First-principles data

| formula | symmetry | system | experimental value | theory | remark | theoretical electronic band gap [eV] |
|---|---|---|---|---|---|---|
| zinc-blende TiC | F-43m | (110) surface, 8.3 Å film | - | HSE06 hybrid DFT | doubtful: the step to a band edge, which was taken from another method's bands, may not hold here | 0.7 |
| Al5PAs4(11-20) slab | R3m | 8.0 Å film | - | PBE+D3 | - | 1.2 |
| Cu2InAlO4 | P-3m1 | - | - | HSE06 hybrid DFT | - | 2.1 |
| A-lanthanum sesquioxide(0001) slab | - | 6.0 Å film | bulk La2O3 (P-3m1): band gap 5.7 eV | HSE06@PBE | - | 5.4 |
| As (arsenic) | Cmce | two-dimensional crystal, 1 layer | bulk As (orthorhombic, Cmce): band gap 0.3 eV (approximate, electrical gap, conductivity vs temperature) | PBE+D3(BJ) | - | 0.3 |
| AlNbO4 | I-4m2 | - | - | HSE06 hybrid DFT | - | 3.1 |
| WMo2S6 | Cm | - | - | HSE06@PBE | - | 1.3 |
| MnTiI6 | R3 | - | - | rev-vdW-DF2 | - | 0.3 |
| Cs3SnPb2I9 | P-3m1 | - | - | SCAN | - | 1.2 |
| ScGaAl6N8 | P1 | - | - | r2SCAN meta-GGA | - | 4.2 |
| GaAlN2(11-20) slab | P3m1 | 4.7 Å film | - | GGA-PBEsol | - | 1.6 |
| YLuAsBi(11-20) slab | R3m | 4.2 Å film | - | GGA-PBEsol | - | 0.6 |
| WSSe | P-3m1 | two-dimensional crystal, 1 layer | WSSe (P3m1): optical gap 1.9 eV (film, 1 layer, 0 K, photoluminescence) | HSEsol | - | 2.4 |
| In3Al2As5(11-20) slab | R3m | 6.3 Å film | - | HSE03 | - | 0.9 |
| InGaSe2 | P-3m1 | - | - | HSE06@PBE | - | 1.1 |
| cubic zinc monosulfide(110) slab | - | 11.4 Å film | bulk ZnS (β, zincblende, F-43m): band gap 3.84 eV | GGA-PBE | - | 2.4 |
| Al3Sb2P | I-4m2 | (100) surface, 4.2 Å film | - | GGA-PBE | - | 1.2 |
| CuAl2-type Zr2Rh | - | - | band gap 0 eV (a metal, no gap) | r2SCAN+SOC | - | 0.0 |
| Hg5Se2Te3 | Imm2 | (100) surface, 9.2 Å film | - | GGA-PBE | - | 0.6 |
| ZrSSe | P3m1 | two-dimensional crystal, 2 layers | bulk ZrSSe (alloy, P-3m1): band gap 1.32 eV (optical absorption) | HSE06@PBE | doubtful: the k-mesh, or the interpolation on it, may be too coarse | 1.4 |
| Ba3Zn2As4 | C2/m | - | - | HSE06 hybrid DFT | - | 0.0 |
| B2 potassium iodide(110) slab | - | 15.4 Å film | bulk KI (rocksalt, Fm-3m): band gap 6.3 eV (80 K, direct, Γ15(3/2)-Γ1 interband threshold, optical absorption) | GGA-PBE | - | 3.0 |
| Cs2PbSnBr6 | P4/mmm | - | - | AM05 | - | 1.0 |
| GeSb2STe3 | R3m | - | - | HSE06 hybrid DFT | doubtful: the step to a band edge, which was taken from another method's bands, may not hold here | 0.2 |